uklonskovite (NaMg(SO4)F·2H2O): theory against experiment

Volume
- expt.: 9.78 Å³/atom (diffraction)
- calculated, r2SCAN meta-GGA: 9.64 Å³/atom
- calculated, HSE06 hybrid DFT: 9.91 Å³/atom

Density
- expt.: 2.42 g/cm³ (uklonskovite)
- expt.: 2.414 g/cm³ (uklonskovite, calculated from X-ray cell)
- calculated, r2SCAN meta-GGA: 2.44 g/cm³
- calculated, HSE06 hybrid DFT: 2.38 g/cm³